First-principles data

| Formula | Symmetry | System | Theory | Remark | Result | experiment |
|---|---|---|---|---|---|---|
| BaAuRhP2 | I-4m2 | - | rMGGAC | - | density of states N(E) averaged over approximately E_F ± 0.2 eV 0.719 states/eV per atom | - |
| Sc4Sb2GeP | P-3m1 | - | BEEF-vdW | - | density of states N(E) averaged over approximately E_F ± 0.2 eV 0.361 states/eV per atom | - |
| Ti4Se7Te | P3m1 | - | r²SCAN+D3(BJ) | - | ΔE_f -1.24 eV atom⁻¹ | - |
| Ti2Cd | P63/mmc | - | GGA-PBEsol | - | net magnetization 0.49 μB/atom | - |
| C6H6N2O2 | Pna21 | - | HSE06+D3 | - | calculated E_g 3.80 eV | - |
| YFe2GeP | I4mm | uniaxially strained by +2.4% along [110] | GGA-PBEsol | - | atomic volume 14.6 Å³/atom | - |
| TiSiC2 | P-4m2 | - | vdW-DF2 | - | electron band mass 0.54 m₀ | - |
| AuPbSb | F-43m | on the lattice of AuSnSb | GGA-PBEsol | - | density of states N(E) averaged over approximately E_F ± 0.2 eV 0.298 states/eV per atom; average Fermi velocity 7.410 10⁵ m/s; Voigt–Reuss–Hill shear modulus 16.85 GPa; VRH-averaged elastic modulus E 47.66 GPa; second-order elastic constant C11 137.1 GPa; second-order elastic constant C12 70.72 GPa | - |
| elemental silver (Ag) | - | (111) in-plane biaxial strain of +0.75% | GGA-PBEsol | doubtful: the k-mesh, or the interpolation on it, may be too coarse | total energy per atom referenced to zero strain 1.034 meV per atom; direction-averaged in-plane stress σ_ip (positive for tension) 1.440 GPa | - |
| Cu3Au-type Pd3Sn | - | (001) in-plane biaxial strain of -2% | LDA | - | calculated E_g 0.00 eV | - |
| Co3Ni2AgIn2 | R3m | - | HSE | - | atomic volume 15.0 Å³/atom | - |
| MnPtSn | F-43m | on the lattice of UPtSn | r²SCAN+SOC | - | density of states N(E) averaged over approximately E_F ± 0.2 eV 0.597 states/eV per atom; largest atomic spin magnetic moment 4.313 μB; magnitude of the largest atomic orbital magnetic moment 0.008 μB | unstrained MnPtSn (cubic half-Heusler, F-43m): ordered moment 3.52 μB (for Mn, 2 K, powder neutron diffraction) |
| La2Sn2O7 | Fd-3m | +1.5% shear strain between [001] and [110] | PET-OMat-S+D3(BJ) (machine-learned potential) | - | total energy per atom referenced to zero strain 0.817 meV per atom; tangential stress 1.243 GPa | - |
| ZrNbSi2As2 | P4mm | - | GGA-PBEsol | - | atomic volume 16.7 Å³/atom | - |
| Zn6SSeTe4 | Cm | - | GGA-PBEsol | - | Debye temperature from elastic wave velocities 199.9 K | - |
| InAl2BAs4 | Cm | - | MACE-MPA-0 (machine-learned potential) | - | minimum optical phonon frequency ω_min at the Γ point (imaginary modes negative) 60.97 1/cm | - |